First-principles data

PBE+D3(BJ) gives a two-dimensional (2D) nanosheet of CdI2-type MgCl₂ (2L) an energy of cleavage of 0.21 J/m². rSCAN predicts that a Hfᵢ⁰ center in trigonal ordered Hf₀.₅Zr₀.₅S₀.₅Se₁.₅ [P3m1] (24-atom supercell at +0.75% equibiaxial strain parallel to (0001), pure elements as reservoirs) (remark: doubtful: it includes the strain energy of another functional's geometry) has a formation enthalpy of -1.32 eV. PBEsol gives orthorhombic CsRb₅O₆ [Imm2] a static dielectric constant ε_0 of 6.4. PBEsol gives a (112̄0) slab of hexagonal HfVN₂ [P6̄m2] (d_slab = 8.9 Å) a ⟨d_NN⟩ of 2.002 angstrom, a slab thickness d between the centres of the outermost atoms of 7.321 angstrom and a smallest interatomic separation of 1.962 angstrom. PBE predicts that a Va_Sn⁰ center (9-fold site) in ferroelectric SnPS₃ (40-atom host supercell, chemical potentials taken from the elemental phases) has a formation enthalpy of 2.39 eV. PBE predicts that monoclinic ordered Sn₀.₂₅Ge₀.₇₅Se₀.₅Te₀.₅ [Pm] has a formation energy per atom of -0.20 eV/atom. PBEsol predicts that a (0001) slab of trigonal SrCd₂As₂ [P3̄m1] (d_slab = 22.0 Å) has an E_vac − E_VBM of 4.21 eV. PBEsol gives ZrTa2Ga9 [C2/m] an electronic density of states near the Fermi level (within about 0.4 eV) of 0.214 states/eV per atom. HSE06 predicts that a Se_S⁰ center in trigonal ordered PbS₀.₅Se₀.₅ [P3m1] (supercell size: 36 atoms) has a theoretical largest spacing between adjacent energy levels near the Fermi level of 1.605 eV and a theoretical HOMO-LUMO energy gap ΔE_HL of 1.605 eV. Experiment gives undoped PbS0.5Se0.5 (alloy, Fm-3m) a band gap of 0.33 eV (300 K). LDA predicts that a Hf_Y center in cubic YSn₃ (doped with 12.5% hafnium) has an electronic density of states near the Fermi level (within about 0.4 eV) of 0.504 states/eV per atom. PBE gives a (112̄0) slab of trigonal NaCaLaI₆ [P312] (d_slab = 4.0 Å) a ⟨d_NN⟩ of 3.027 angstrom, a slab thickness d between the centres of the outermost atoms of 3.623 angstrom and a smallest interatomic separation of 2.954 angstrom. PBE gives a (112̄0) slab of rhombohedral GaBSb₂ [R3m] (d_slab = 8.1 Å) an electron affinity of 4.32 eV. PBEsol gives a (112̄0) slab of rhombohedral WTiC₂ [R3̄m] (d_slab = 7.6 Å) an electronic density of states near the Fermi level (within about 0.2 eV) of 0.510 states/eV per atom. PBE gives rhombohedral LiCo₃Fe₃Si₄ [R3m] a magnetic moment per atom of 0.51 Bohr magnetons per atom. SevenNet-0 (machine-learned potential) predicts that orthorhombic Pt₃ZnS₆ [Cmmm] has a volume of 18.7 Å³/atom. LDA predicts that a (111) slab of L12 PtNi₃ [Pm3̄m] (d_slab = 6.2 Å) has a magnetic moment per atom of 0.61 Bohr magnetons per atom. PBE predicts that a (100) slab of orthorhombic PtPdSi₂ [Pmn2₁] (d_slab = 7.1 Å) (remark: doubtful: it includes the strain energy of another functional's geometry) has a surface energy per unit area of 1.48 J/m². r²SCAN+D3(BJ) predicts that a neutral Sb vacancy in SbOBr [P4/nmm] (24-atom cell) has a theoretical largest spacing between adjacent energy levels near the Fermi level of 1.926 eV and a theoretical HOMO-LUMO energy gap ΔE_HL of 0.000 eV. PBE predicts that rhombohedral Ca₂Pt₃O₈ [R3̄m] has a volume of 13.6 Å³/atom. When it is measured, the volume is 13.13 Å³/atom (diffraction). SevenNet-l3i5 (machine-learned potential) gives a (101̄0) slab of rhombohedral CoNi [R3̄m] (d_slab = 4.2 Å) a surface energy per unit area of 2.31 J/m². LDA gives a Sb_Te center in trigonal ordered SnSSe₀.₅Te₀.₅ [P3m1] (1 out of 4) an electronic density of states near the Fermi level (within about 0.4 eV) of 0.252 states/eV per atom. PBEsol gives trigonal YLu₂F₉ [P3̄m1] a unit-cell edge length a of 3.844 angstrom and a lattice parameter c of 12.73 angstrom. PBE+D3(BJ) predicts that a (112̄0) slab of hexagonal Au₂AgSn [P6̄m2] (d_slab = 4.2 Å) has a workfunction of 4.37 eV. r²SCAN+D3(BJ) gives orthorhombic HfTe₅ [Cmcm] a theoretical band gap of 0.00 eV. In the lab, it shows a band gap of 0.01 eV (single crystal, 4.2 K, magneto-infrared Landau level spectroscopy). LDA gives a (010) slab of shcherbinaite (V₂O₅) (d_slab = 17.5 Å) an E_vac − E_VBM of 6.58 eV. PBE gives orthorhombic ordered Ga₀.₅Al₀.₅As [C222] a unit-cell edge length a of 5.750 angstrom, a cell parameter along the b axis of 17.26 angstrom and a lattice parameter c of 5.752 angstrom. r²SCAN+D3(BJ) predicts that a P_C center in a sheet of C (1 out of 32) has an E_vac − E_VBM of 4.62 eV. PBEsol predicts that a Va_Mg⁰ center in rhombohedral ordered Mg₀.₅Zn₀.₅O [R3̄m] (supercell size: 28 atoms) has a total magnetic moment per cell of 1.936 μB and a maximum local spin moment of 0.151 μB. r²SCAN+rVV10 predicts that a sheet of Mg2BrCl3 [C2/m] (1 layer) has an electron affinity of 1.77 eV. PBE gives the (101) surface of CoNiSi4 [P4/mmm] (9.2 Å film) an electronic density of states near the Fermi level (within about 0.2 eV) of 0.226 states/eV per atom. PBEsol gives a (112̄0) slab of rhombohedral ordered Ba₀.₅Ca₀.₅F₂ [R3̄m] (d_slab = 6.2 Å) an E_vac − E_VBM of 6.25 eV. PBEsol predicts that the (11-20) surface of TaNbN2 [P-6m2] (4.4 Å film) has a ⟨d_NN⟩ of 2.025 angstrom, a slab thickness d between the centres of the outermost atoms of 2.904 angstrom and a smallest interatomic separation of 1.986 angstrom.